Computed values

Experiment gives ThGeO4 (I41/amd) a bulk modulus of 166 GPa (powder, high-pressure diffraction). We ran PBEsol on ThGeO4 in I41/amd and found that its bulk modulus is 166 GPa.

When the (001) surface plane of scheelite-type yttrium orthovanadate in I41/a (8.3-Å-thick slab) is calculated with r2SCAN, the surface energy γ is 0.85 J/m2.